r²SCAN+U run on LiNbO3-type manganese titanate (10-14) finished: surface energy γ = 1.3 J/m^2
r2SCAN meta-GGA run on barringerite (diiron phosphide) finished: largest atomic magnetic moment = 2.46 μB, μ_0M = 1.11 T, absolute value of the spin polarization at E_F = 62 %, FM stabilisation energy against the most favourable competing order = 35 meV per magnetic atom [measured: ordered moment = 0.92 μB (single crystal, for Fe, 77 K, polarized neutron diffraction at liquid-nitrogen temperature), saturation moment per atom = 0.98 μB (single crystal, 4.2 K, magnetization along the principal axes)]